Computed values

rutile chromium dioxide (P42/mnm) was studied in HSE06+D3, where its net magnetization equals 0.7 μB per atom. Experiment gives CrO2 (P42/mnm) a saturation moment per atom of 0.6667 μB (rutile, powder, 10 K, magnetometry).

layered perovskite strontium pyroniobate (Cmc21) was studied in r²SCAN (remark: of the electrons alone, at long wavelengths), where its RI equals 2.09 and its birefringence equals 0.129. Experiment gives it a refractive index of 2.17 (at 589 nm, greatest principal value).

Within HSE06+D3, cubic silver molybdate (remark: D3 may have made this false) is found to have a calculated energy band gap of 3.7 eV. Experiment gives it an optical gap of 3.38 eV (the highest of five samples, the lowest being 3.30 eV, at an unstated temperature, by diffuse reflectance, on a powder).

cesium hexafluorohafnate (P-3m1) was studied in r2SCAN+D4 (remark: the highest of several in any direction), where its ωLO(q → 0) equals 534 cm-1.

TlTiO(PO4) (Pna21) was studied in r2SCAN+rVV10, where its enthalpy of formation equals -2.6 eV per atom.

Within B3LYP, CoTiO3 (R-3) (remark: the highest polar mode's) is found to have a transverse optical phonon frequency at the Γ point of 683 cm-1.

Within r2SCANh, Tl2TeI6 (P21/c) is found to have an atomic volume of 42 Å3/atom. In the lab, it shows a volume of 40.12 Å³/atom (diffraction).

thallium(I) telluride (C2/c) was studied in LDA, where its enthalpy of formation equals -0.2 eV per atom. In the lab, it shows a formation enthalpy of -92 kJ/mol (298 K).

Within HSE06+D3, skutterudite iridium triantimonide is found to have an a-axis lattice constant of 9.154 angstrom. In experiments on it, a = 9.253 Å.

Within r²SCAN, Pb2NbO2(SeO3)2Cl (P21) is found to have an a-axis lattice constant of 8.652 angstrom, a b of 5.428 angstrom, a lattice constant c of 10.801 angstrom and a crystallographic angle β of 112.27 deg.

Within HSEsol, AlVTe2O8 (P21/c) is found to have a calculated energy band gap of 4.1 eV. When it is measured, the band gap is 2.9 eV (UV-vis diffuse reflectance).

antifluorite potassium selenide was studied in PBE+D3, where its a-axis lattice constant equals 7.607 angstrom. When K2Se (Fm-3m) is measured, a = 7.676 Å (antifluorite).